W5O11(PO4)2 (P21): theory against experiment

### Volume
| source | value | notes |
|---|---|---|
| r2SCAN+U | 13.83 Å³/atom | calculated |
| measured | 13.65 Å³/atom | diffraction |